DFT results

crystal; symmetry; system; experiment; functional; result
Ni4Hf8N; No. 74; -; -; r2SCAN; total magnetic moment per atom 0.00 Bohr magnetons per atom
ScLiSi2O6 pyroxene; No. 15; -; -; r2SCAN; total magnetic moment per atom 0.00 Bohr magnetons per atom
Sc2In4O9; P-3c1; carriers: electrons; -; HSE06; "minimum eigenvalue of the electron effective mass tensor at the HSE06 level 0.32 m₀; maximum eigenvalue of the electron effective mass tensor at the HSE06 level 0.36 m₀; assured HSE06 electron DOS effective mass 0.33 m₀; N_v*K* (electrons, HSE06) 1; assured electron Fermi-surface complexity factor N_v*K* at the HSE06 level 1; smallest HSE06-calculated vertical energy difference between the electron band and the next band near the CB edge 0.84 eV"
Ba3PbCl4F4; P4mm; -; -; BSE on r2SCAN; "X-ray linear dichroism (XLD) at the chlorine K edge 0.16 Mb; redshift of the first chlorine K-edge peak from the conduction band onset by the Bethe-Salpeter equation 1.3 eV"
zinc-blende ZnSe; F-43m; -; band gap = 2.67 eV (300 K, direct); r2SCAN; theoretical smallest valence-to-conduction band separation at the same k-point 1.85 eV
Sn2Pd3Sb; No. 63; -; -; r2SCAN+rVV10; "ratio of the second-largest to the largest principal plasma energy 0.99; solar absorptivity of a planar surface 30 %; visible light transmission (VLT) at 200 nm film thickness 0.00 %; −ε_1/ε_2 at 555 nm 0.68; spectral reflectance at 555 nm 66 %; difference in reflectivity between polarization directions at a wavelength of 555 nm 28 points"
Mo2GaC MAX phase; P63/mmc; -; -; r2SCAN with the coupling to phonons; Sommerfeld coefficient γ (r2SCAN, SOC-corrected where applicable) 9.71 mJ/(mol K²)
Sc4GeTe3; No. 221; -; -; r2SCAN+rVV10; E_f -1.22 eV/atom
wurtz-stannite ZnCu2SiS4; -; -; -; r2SCANh, of the electrons alone, at long wavelengths; "optical birefringence 0.077; index of refraction (n) 2.478"
TiMgF6; No. 148; -; -; an optimally tuned hybrid; theoretical band gap E_g 10.19 eV
RuBa3O7; No. 127; -; -; r2SCAN; "density ρ 6.04 g/cm3; signed distance to the hull of all other phases (positive above) 136 meV/atom; cohesion energy 4.95 eV/atom; total DOS at the Fermi energy 0.18 per eV per atom"
AlLaGe2; No. 164; -; -; isotropic Eliashberg theory in PBEsol; superconducting T_c within the isotropic approximation to Eliashberg theory 2.8 K
TiSm3Sb5; No. 193; -; -; PBEsol; "density ρ 8.16 g/cm3; signed distance to the hull of all other phases (positive above) 7 meV/atom; total DOS at the Fermi energy 0.34 per eV per atom"
Pd3Re; No. 187; -; -; r2SCAN+rVV10; theoretical band gap E_g 0.00 eV
α-Sn2Pd; -; -; formation enthalpy = -150 kJ/mol (at 300 K, by direct drop calorimetry); r2SCAN+rVV10; E_f -0.37 eV/atom
ilmenite-type CuVO3; R-3; -; -; r2SCAN+U+rVV10; total magnetic moment per atom 0.00 Bohr magnetons per atom
kesterite ZnAg2GeS4; -; -; -; HSE06, of the electrons alone, at long wavelengths; "optical birefringence 0.044; index of refraction (n) 2.402"
Ca4PtO6; R-3c; -; -; r2SCAN; total magnetic moment per atom 0.00 Bohr magnetons per atom
KCu2TaSe4; Ama2; -; -; r2SCAN+rVV10; static dielectric constant ε_0 10.0
VScO4; No. 63; -; -; r2SCAN; E_f -3.12 eV/atom
spinel In2CdO4; -; -; -; r2SCAN; largest eigenvalue of κ_lat (r2SCAN, phonon BTE, T = 300 K) 16.54 W/mK
MnCoGa; P3m1; -; -; r2SCAN, at 300 K with vibrations; r2SCAN volume at 300 K including vibrational effects 12.52 Å³/atom
AsTe; Fm-3m; -; -; r2SCAN+rVV10; volume 25.4 Å³/atom
Al10Re2Th(010) surface; No. 63; -; -; r2SCAN; surface energy γ 1.57 J/m2
GaNi2Mg2; No. 15; -; -; r2SCAN; total magnetic moment per atom 0.00 Bohr magnetons per atom
Sb8Te3; No. 166; -; -; r2SCAN+D4; volume 31.8 Å³/atom
Sr3Sc2Ge3O12; Ia-3d; -; -; HSE06; volume 13.1 Å³/atom
Nb3C2; No. 166; -; -; rev-vdW-DF2; "density ρ 7.80 g/cm3; signed distance to the hull of all other phases (positive above) 16 meV/atom; total DOS at the Fermi energy 0.38 per eV per atom"
InRuSc2; No. 225; -; -; r2SCAN; "signed spin polarisation of the current (majority +, minority −) 0.00 %; ħω_p (minimum over directions) 4.50 eV; maximum plasma frequency over all directions 4.50 eV; ρλ product 12.9 10⁻¹⁶ Ω m²; ρ_0λ along the optimal transport axis 12.9 10⁻¹⁶ Ω m²; resistivity–mean free path product along the least favorable axis 12.9 10⁻¹⁶ Ω m²"
CsH2PO3; No. 14; -; -; HSE06; theoretical smallest valence-to-conduction band separation at the same k-point 7.90 eV
BaGeTeO6; No. 149; -; -; r2SCAN+U; volume 14.7 Å³/atom
TiCaGe2O6; No. 14; -; -; DD-r2SCANH with spin-orbit coupling; energy by which the lowest direct gap exceeds the band gap with the DD-r2SCANH functional 0.00 eV